Computed values

Calculations on VRuHfN3 [Imm2] with TM (remark: doubtful: a missing or small moment may come from starting with too little spin, or none) yield a volume of 10.6 Å³ per atom.

Calculations on Ti2W3Ta2 [R-3m] with r²SCAN yield a volume of 16.5 Å³ per atom.

With PBEsol, we obtain for zinc-blende MgSe (-0.75% biaxial strain in the (110) plane) a volume of 25.9 Å³ per atom.

With r2SCAN+rVV10, we obtain for h-BN [P6_3/mmc] a volume of 8.8 Å³ per atom. Experimentally, it has a volume of 9.04 Å³/atom (diffraction).

With MACE-MPA-0 (machine-learned potential), we obtain for GaAlInAs2Sb [Cm] a volume of 27.6 Å³ per atom.

Calculations on BiAlBa2O6 [Fm-3m] with HSE06 yield a volume of 13.3 Å³ per atom.

Calculations on CdCu2SiS2Se2 [C2] with MACE-MPA-0 (machine-learned potential) yield a volume of 21.4 Å³ per atom.

With WC, we obtain for V4NbTi [F-43m] a volume of 14.6 Å³ per atom.

Calculations on Ge2MoSiO6 [R3] with r2SCAN+rVV10 yield a volume of 13.3 Å³ per atom.

With LDA, we obtain for AlB4P4Sb [I-4] a volume of 13.9 Å³ per atom.

With HISS, we obtain for SnZn2AuBa [I4mm] a volume of 24.3 Å³ per atom.

With rVV10, we obtain for SbAsOS2 [Cmc2_1] a volume of 22.0 Å³ per atom.

With r2SCAN+rVV10, we obtain for PbRh5 [P2/m] a volume of 14.9 Å³ per atom.

With PET-OMat-S (machine-learned potential), we obtain for HfTiGe [P4/nmm] a volume of 18.5 Å³ per atom.

With MACE-MPA-0 (machine-learned potential), we obtain for HgAcO6I [P312] (+1.5% biaxial strain in the (0001) plane) a volume of 16.3 Å³ per atom.

With PBEsol, we obtain for InNi3Al2 [R-3m] a volume of 13.8 Å³ per atom.